First-principles data

Sr2FeBiO6 (P4/mmm) was studied in HSEsol, where its highest spin moment of any atom equals 4.123 μ_B.

Al$_4$Te$_2$SeS (P31m) was studied in PBE+D3(BJ), where its density equals 3.716 g/cm³, its average nearest-neighbor distance ⟨d$_{NN}$⟩ equals 2.500 Å, its a-axis lattice constant equals 6.673 Å and its unit-cell parameter c equals 16.48 Å.

perovskite KNiF$_3$ was studied in RPBE (remark: doubtful), where its atomic volume equals 13.9 A^3/atom.

Within DFT-PBEsol, MgSc$_2$GeO$_6$ (P2$_1$/c) (external pressure of 15 GPa) (remark: without LO-TO splitting) is found to have a highest-frequency Γ mode without LO–TO splitting of 744 1/cm.

half-Heusler HfPtGe (F$\bar{4}$3m) was studied in DFT (LDA), where its atomic volume equals 18.6 A^3/atom.

In$_2$GaPSb$_2$ (I$\bar{4}$m2) (uniaxially strained by -2% along [001]) was studied in DFT-r2SCAN (remark: doubtful: the gap is so narrow that the bands may be crossed or inverted), where its calculated electronic band gap equals 0.10 eV.

ordered Hf$_{0.4}$Ti$_{0.6}$N (I4/mmm) (uniaxially strained by +0.75% along [100]) was studied in DFT-PBEsol, where its electronic density of states near the Fermi level (within about 0.2 eV) equals 0.373 states/eV per atom, its E$_{strain}$ equals 0.726 meV atom⁻¹ and its σ (uniaxial, tension positive) equals 3.220 GPa.

Within DFT-PBE, AgY$_2$Zn$_8$In (Pmmm) is found to have a density of 6.860 g/cm³, an average nearest-neighbor distance ⟨d$_{NN}$⟩ of 2.689 Å, an a-axis lattice constant of 4.390 Å, a b-axis lattice constant of 6.642 Å, a unit-cell parameter c of 7.668 Å and a mean bond length between the Ag site and its 14 nearest neighbours of 3.003 Å.

Within DFT-PBE, Tl3AsSe3 (R3m) is found to have an atomic volume of 31.4 A^3/atom. Measurements on it find a volume of 28.50 Å³/atom (diffraction).

Within SevenNet-0 (machine-learned potential), HfZr$_2$N$_3$ (Immm) is found to have an atomic volume of 12.1 A^3/atom.

Y$_2$MnCoPb$_2$ (P$\bar{4}$m2) was studied in LDA (VWN), where its DOS at the Fermi level equals 0.949 states/eV per atom, its spin polarization near the Fermi level equals 31.02 % and its highest spin moment of any atom equals 3.213 μ_B.

RbAlO2 (Fd-3m) (+1.5% biaxial strain in the (110) plane) was studied in DFT-PBE, where its atomic volume equals 17.1 A^3/atom. Experimentally, unstrained RbAlO2 (Fd-3m) has a volume of 15.47 Å³/atom (diffraction).

Pb$_3$Sn (R3m) was studied in DFT-PBE, where its bulk modulus B equals 28 GPa.

Y$_4$MgZnSe$_8$ (F$\bar{4}$3m) was studied in DFT-PBE, where its reciprocal of the direction-averaged inverse hole effective mass equals 0.409 m0.

Within DFT-HSE06, CrP (I4/mmm) is found to have a highest spin moment of any atom of 2.845 μ_B.

Pd$_3$Cu (I4/mmm) was studied in DFT-PBEsol, where its a-axis lattice constant equals 3.790 Å, its unit-cell parameter c equals 7.708 Å, its density equals 11.48 g/cm³ and its average nearest-neighbor distance ⟨d$_{NN}$⟩ equals 2.680 Å.

Within DFT-r2SCAN, a 2D slab of NbWS$_3$Se (remark: doubtful) is found to have a work function of 5.98 eV.

Within DFT-PBEsol, ordered Hf$_{0.75}$Ti$_{0.25}$O$_2$ (Immm) (uniaxially strained by -1.5% along [100]) is found to have an atomic volume of 11.8 A^3/atom.

B3 MgO was studied in PET-OMat-S (machine-learned potential), where its polycrystalline longitudinal elastic wave velocity v$_l$ equals 8.214 km/s, its polycrystalline transverse sound velocity equals 4.400 km/s and its Debye temperature from elastic constants equals 634.0 K. Experiment gives MgO (Fm-3m) a longitudinal speed of sound of 9.65 km/s (295 K, Voigt-Reuss-Hill average of measured elastic constants) and a Debye temperature of 950 K (from elastic constants, approximate value). Experiment gives MgO (periclase, Fm-3m) a transverse speed of sound of 5.997 km/s (polycrystal, 298 K, ultrasonic interferometry).

Sn$_6$SiC$_5$ (Cm) was studied in DFT-r2SCAN, where its a-axis lattice constant equals 14.48 Å, its b-axis lattice constant equals 3.263 Å, its unit-cell parameter c equals 10.48 Å, its density equals 5.942 g/cm³, its average nearest-neighbor distance ⟨d$_{NN}$⟩ equals 2.006 Å and its interaxial angle β in the conventional cell equals 115.4 degrees.

Within PBE0@PBE, ordered Ga$_{0.75}$Al$_{0.25}$N (P3m1) (uniaxially strained by -0.8% along [0001]) is found to have a calculated electronic band gap of 4.39 eV. Measurements on Ga0.75Al0.25N (alloy, P63mc) find a band gap of 3.95 eV (film, 106 nm, 300 K, spectroscopic ellipsometry).

Within PET-OMat-S (machine-learned potential), Cu2SnGeO6 (R3) (remark: without LO-TO splitting) is found to have a highest-frequency Γ mode without LO–TO splitting of 626 1/cm.

anti-Ruddlesden-Popper Sr$_4$Sb$_2$O (+2.25% shear deformation between [100] and [001]) was studied in DFT-PBEsol, where its lowest optical phonon frequency at Γ (imaginary shown as negative) equals -39.45 1/cm.

Within PET-OMAD-S (machine-learned potential), cubic RbCdCl3 (Pm-3m) is found to have a polycrystalline longitudinal elastic wave velocity v$_l$ of 3.900 km/s, a polycrystalline transverse sound velocity of 2.040 km/s and a Debye temperature from elastic constants of 224.6 K.

InSb (Pmmn) was studied in DFT-PBE, where its a-axis lattice constant equals 5.581 Å, its b-axis lattice constant equals 6.147 Å, its unit-cell parameter c equals 3.294 Å, its density equals 6.952 g/cm³ and its average nearest-neighbor distance ⟨d$_{NN}$⟩ equals 3.073 Å. In experiments on InSb (cubic -43m, F-43m), the density is 5770 kg/m³.

Within PBE+D3(BJ), Cu$_2$AsF (P$\bar{4}$m2) (remark: doubtful: it relaxed to a cell whose proportions differ from the given one's by over 8%) is found to have an E$_{form}$ of -0.33 eV per atom.

Within MACE-MPA-0 (machine-learned potential), WC-type NbN (P-6m2) (-1.5% biaxial strain in the (0001) plane) is found to have an atomic volume of 10.7 A^3/atom. Experimentally, unstrained NbN (P-6m2) has a volume of 10.44 Å³/atom (diffraction).

CdMgSn$_2$O$_6$ (R3) (under biaxial strain of -2.4% in the (11$\bar{2}$0) plane) was studied in DFT-HSE06, where its calculated minimum vertical band gap equals 3.328 eV.

Within r²SCAN+rVV10, Zr$_3$N$_2$ (R3m) is found to have an electronic density of states near the Fermi level (within about 0.2 eV) of 0.688 states/eV per atom.

CaZnO2 (P3m1) (+2% biaxial strain in the (0001) plane) was studied in PET-OMat-S (machine-learned potential), where its E$_{strain}$ equals 7.709 meV atom⁻¹ and its average in-plane stress (tensile positive) equals 4.969 GPa.

IrCo (R$\bar{3}$m) (+1.6% strain along [11$\bar{2}$0], no Poisson relaxation) was studied in DFT-PBE (remark: not the ground state), where its electronic density of states near the Fermi level (within about 0.2 eV) equals 1.441 states/eV per atom, its ⟨v$_F$⟩ equals 3.786 10⁵ m/s, its spin polarization near the Fermi level equals -15.49 %, its highest spin moment of any atom equals 1.570 μ_B, its E$_{strain}$ equals 4.943 meV atom⁻¹ and its σ (uniaxial, tension positive) equals 7.627 GPa.

Rh$_2$NiAgAl$_{12}$ (I4/mmm) (external pressure of 8 GPa) was studied in DFT-r2SCAN, where its electronic density of states near the Fermi level (within about 0.4 eV) equals 0.306 states/eV per atom.